According to N12, AuAg4Sb (space group P2/m) has an average volume per atom of 18 Å3/atom.
According to DFT-PBEsol, Fe2MnPd (space group Cmmm) (remark: not the ground state) has a computed energy band gap of 0.0 eV.
At the DFT (LDA) level, MgZn₅O₆ (space group P3̄m1) shows a m_h* (harmonic average over directions) of 1.080 m_0.
At the hybrid DFT (HSE06) level, yttrium hypocarbide (space group P6₃/mmc) (remark: doubtful: it includes the strain energy of another functional's geometry) shows a formation enthalpy of -0.4 eV per atom.
According to r2SCAN-L, Mg₃HgS₄ (space group Cmmm) has a formation enthalpy of -1.2 eV per atom.
At the MACE-MPA-0 (machine-learned potential) level, Pd₃HfSe₅ (space group R3) shows an elastic stiffness c44 of 31.70 GPa, a Poisson's ratio (Voigt–Reuss–Hill average) of 0.382, a polycrystalline P-wave velocity of 3.436 km s⁻¹, a shear sound speed (polycrystalline) of 1.501 km s⁻¹ and a Debye temperature from elastic constants of 184.9 K.
According to hybrid DFT (HSE06), Li6InSn (space group P-6m2) has a computed energy band gap of 0.0 eV.
At the DFT (r2SCAN) level, CsYZnSe₃ (space group Cmcm) shows an average volume per atom of 31 Å3/atom. In the lab, it shows a volume of 29.82 Å³/atom (153 K, diffraction).
According to HSE12s+SOC, Sr2Ni2Ru2Si3Ge (space group C2) (-1.5% biaxial strain in the (001) plane) has an average volume per atom of 17 Å3/atom.
According to DFT (r2SCAN), BaSr₂Mg (space group P4/mmm) has a phonon-limited in-plane resistivity ρ_ab at 300 K of 51.95 μΩ-cm, an e-ph resistivity at 300 K (I ∥ c) of 44.82 μΩ-cm, an EPC constant λ of 0.378 and an electronic mean free path ℓ at 300 K of 6.055 nm.
According to DFT (r2SCAN), In₅N₂PAs₂ (space group R3m) (+0.8% biaxial strain in the (0001) plane) has a computed energy band gap of 0.0 eV.
According to DFT (r2SCAN), ReIr₅ (space group Cmmm) has a frequency of the lowest Γ-point optical mode (negative values denote imaginary frequencies) of 104.2 cm-1.
According to PET-OMat-S (machine-learned potential), MgY₂SnN₄ (space group I4̄2m) has a formation enthalpy of -0.9 eV per atom.
At the DFT-PBEsol level, CsLuTe2 (space group R-3m) shows an average electron effective mass of 0.39 m_0.
At the PET-OMAD-S (machine-learned potential) level, MgNa₂SiSe₄ (space group I4̄2m) shows an elastic stiffness c11 of 39.82 GPa, an elastic stiffness c12 of 32.26 GPa, an elastic stiffness c13 of 24.16 GPa, an elastic stiffness c33 of 56.40 GPa and an elastic stiffness c44 of -1.21 GPa.
At the DFT (LDA) level, MgPtO₃ (space group Cmcm) (remark: doubtful) shows a m_h* (harmonic average over directions) of 1.739 m_0.